First-principles data

Within DFT-LDA, Sc4AsTe4 (space group I4/m, no. 87) (remark: doubtful: it includes the strain energy of another functional's geometry) is found to have an enthalpy of formation of -1.2 eV atom⁻¹.

W2CoNi2Si4 (space group P3m1, no. 156) was studied in DFT-LDA, where its V/N equals 14 Å³ per atom.

PdNiIn2 (space group P3m1, no. 156) was studied in rSCAN, where its V/N equals 18 Å³ per atom.

Within HSE06+D3(BJ), GaBiS (space group C2/m, no. 12) is found to have a calculated bandgap energy of 0.6 eV.

CuGaCl4 (space group I-4) was studied in GGA-PBEsol (remark: doubtful), where its hole effective mass (harmonic mean over directions) equals 4.746 m_e and its ν_VRH equals 0.195.

Within r²SCAN, CoRhAg14 (space group Cmmm, no. 65) is found to have a total magnetic moment per atom of 0.1 μ_B/atom.

V2MoS6 (space group P-6m2, no. 187) was studied in MS-B86bl, where its average DOS within approximately ±0.2 eV of the Fermi level equals 0.142 states/eV per atom, its spin polarization near E_F equals -72.22 % and its largest atomic spin magnetic moment equals 0.994 μ_B.

Within r²SCAN, SnTiSSe3 (space group Pm, no. 6) (remark: doubtful: it includes the strain energy of another functional's geometry) is found to have an enthalpy of formation of -0.8 eV atom⁻¹.

Within r²SCAN, Pb2TiBiSe6 (space group R-3, no. 148) (-3% biaxial strain in the (0001) plane) is found to have a V/N of 28 Å³ per atom.

Within SOGGA, Sc6Ru3Pd2 (space group Immm, no. 71) is found to have an average DOS within approximately ±0.4 eV of the Fermi level of 0.508 states/eV per atom.

ilmenite nickel(II) titanate (+1% uniaxial strain along [0001]) was studied in r²SCAN, where its total magnetic moment per atom equals 0.4 μ_B/atom. As measured, unstrained NiTiO3 (R-3) has a saturation moment per atom of 0.446 μB (in a saturating field, 1.5 K, pulsed-field magnetisation).

Within r²SCAN, Y3C2 (space group R-3m, no. 166) (+1.6% biaxial strain in the (11-20) plane, other dimensions held) is found to have a calculated bandgap energy of 0.0 eV.

NdAlSi2 (space group P-3m1) was studied in GGA-PBEsol, where its total magnetic moment per atom equals 0.9 μ_B/atom.

ordered In0.5Sc0.5N (space group P-6m2, no. 187) was studied in GGA-PBEsol, where its ΔE relative to the P-3m1 ordered structure (50% unlike pairs) equals 33.52 meV atom⁻¹.

MoRu (space group R-3m, no. 166) was studied in WC, where its V/N equals 15 Å³ per atom.

Hf4ZrN4 (space group I4/m, no. 87) was studied in HSE, where its V/N equals 13 Å³ per atom.

Sb3S3O (space group P63/m) was studied in r²SCAN, where its calculated density equals 4.644 g/cm3, its mean NN distance equals 2.301 Å, its a equals 8.271 Å, its unit-cell edge length c equals 5.763 Å and its average distance from the S site to its 6 nearest neighbors equals 2.908 Å.

Within PET-OMAD-S (machine-learned potential), MgCd5S3Te3 (space group P3m1, no. 156) is found to have a bulk modulus K of 47 GPa.

Ga4Al4Se7S (space group P3m1) was studied in r²SCAN+D3(BJ), where its hole effective mass (harmonic mean over directions) equals 0.528 m_e.

Ti2Fe (space group I4/mmm) (+1% biaxial strain in the (110) plane) was studied in GGA-PBEsol, where its average DOS within approximately ±0.2 eV of the Fermi level equals 1.202 states/eV per atom, its mean Fermi velocity ⟨v_F⟩ equals 2.432 10⁵ m/s, its energy difference ΔE with respect to the unstrained lattice equals 1.352 meV atom⁻¹ and its ⟨σ_∥⟩ (tension positive) equals 2.179 GPa.

Within GGA-PBEsol, Mn2CrSiS6 (space group R3) is found to have a V/N of 15 Å³ per atom.

MgCdZnHgTe4 (space group Pmm2) was studied in GGA-PBEsol, where its wavenumber of the lowest-lying optical phonon at the Brillouin zone centre (negative if imaginary) equals 23.93 cm^-1.

FeNi2Au (space group R-3m, no. 166) (+0.75% biaxial strain in the (0001) plane) was studied in EAM (force field), where its V/N equals 13 Å³ per atom.

Within MS-PBEl, ordered Cd0.25Zn0.75Se (space group I-42m, no. 121) is found to have a calculated bandgap energy of 1.3 eV. Experimentally, Cd0.25Zn0.75Se (alloy, F-43m) has a band gap of 2.46 eV (film, 15 K, photoluminescence).